Simulation summary

zinc-blende aluminium arsenide (F-43m), (110) in-plane biaxial strain of +0.8% by DFT-PBE => average volume per atom 23.9 A^3/atom [lab value: unstrained AlAs (F-43m): volume 22.67 Å³/atom (diffraction)]
Th2PO2I (P4mm) by HSE03 => calculated E_gap 0.83 eV
CuFe11O17 (Cm) by PBE+U => average volume per atom 13.2 A^3/atom
InGaAl2O6 (R3) by DFT-PBE (remark: doubtful) => hole effective mass (harmonic mean over directions) 2.034 m_0
ordered Ga0.5Al0.5N (P3m1) by HSE06@PBE => calculated E_gap 3.65 eV
boron nitride (F-43m), -3% strain applied along the [111] axis by DFT-PBEsol (remark: without LO-TO splitting) => maximum zone-center phonon frequency (no LO-TO splitting) 1139 cm-1 [lab value: unstrained BN (zinc blende (cubic), F-43m): highest zone-centre phonon 1056 cm⁻¹ (Raman scattering)]
CsLiCoF4 (P4/mmm) by PET-OMat-S (machine-learned potential) (remark: not the ground state; without LO-TO splitting) => maximum zone-center phonon frequency (no LO-TO splitting) 473 cm-1
CsYSn2O6 (I-42m) by DFT-PBEsol => formation energy from the elements -2.05 eV/atom
Eu2Zn3Sn (Pmc2_1) by PBE+U => unit-cell edge length a 4.730 angstrom, cell length b 8.138 angstrom, unit-cell edge length c 7.763 angstrom
Ag3Sb (Pmm2), -2% uniaxial strain along [001] by optB88-vdW => calculated E_gap 0.00 eV [lab value: unstrained Ag3Sb (phase not stated): band gap 0 eV (metallic, no gap)]
CsOs2S6 (Fd-3m) by PET-OMat-S (machine-learned potential) (remark: without LO-TO splitting) => maximum zone-center phonon frequency (no LO-TO splitting) 424 cm-1
TiAl3 (P4/mmm) by DFT-r2SCAN => density of states within about 0.2 eV of the Fermi energy 0.732 states/eV per atom, Fermi velocity averaged over the Fermi surface 4.252 10⁵ m/s
zinc(II) fluoride (Pnma), P = 2.5 GPa by DFT-PBEsol => calculated lowest direct bandgap 3.834 eV [lab value: ZnF2 (P42/mnm) at ambient pressure: band gap 7.0 eV]
ordered In0.5Al0.5N (P3m1), +1.5% strain along [0001], no Poisson relaxation by DFT-PBEsol => calculated lowest direct bandgap 0.803 eV [lab value: In0.5Al0.5N (alloy, wurtzite, P63mc): optical gap 2.56 eV (film, sputtered on sapphire, degenerate n-type 10^20-10^21 cm-3, Burstein-Moss shifted)]
Ba2ScRuO6 (R-3m), at the lattice parameters of Ba2LaRuO6 by DFT-PBEsol => total magnetic moment per atom 0.30 μB/atom
ordered Hf0.5Zr0.25Ti0.25O2 (Pm), -1.2% strain applied along the [001] axis by DFT-PBEsol (remark: doubtful) => hole effective mass (harmonic mean over directions) 1.395 m_0
ordered Hg0.25Zn0.75O (P3m1) by MACE-MPA-0 (machine-learned potential) => modulus of rigidity (Hill average) 21.51 GPa, VRH-averaged elastic modulus E 60.49 GPa, second-order elastic constant C11 144.2 GPa, second-order elastic constant C12 85.65 GPa, second-order elastic constant C13 80.74 GPa, second-order elastic constant C33 194.4 GPa
YInAlN3 (P3m1), -2% biaxial strain in the (0001) plane by MACE-MPA-0 (machine-learned potential) => average volume per atom 11.8 A^3/atom
TaTiS4 (P-6m2) by PBE+D3(BJ) => average volume per atom 18.6 A^3/atom
ordered In0.25Ga0.75Te (P3m1), (0001) in-plane biaxial strain of +1% by PBE+D3(BJ) => average volume per atom 31.4 A^3/atom
CaPb2 (P6_3/mmc), (0001) in-plane biaxial strain of -2% by DFT-r2SCAN => strain perpendicular to the (0001) plane 1.708 %
Ba2ScNbO6 (Pmm2) by DFT-PBEsol (remark: doubtful) => hole effective mass (harmonic mean over directions) 1.583 m_0
MnRuPtNi5 (Immm) by DFT-PBEsol => formation energy from the elements 0.00 eV/atom
GaB2AsSb2 (P3m1) by DFT-PBE (remark: without LO-TO splitting) => maximum zone-center phonon frequency (no LO-TO splitting) 598 cm-1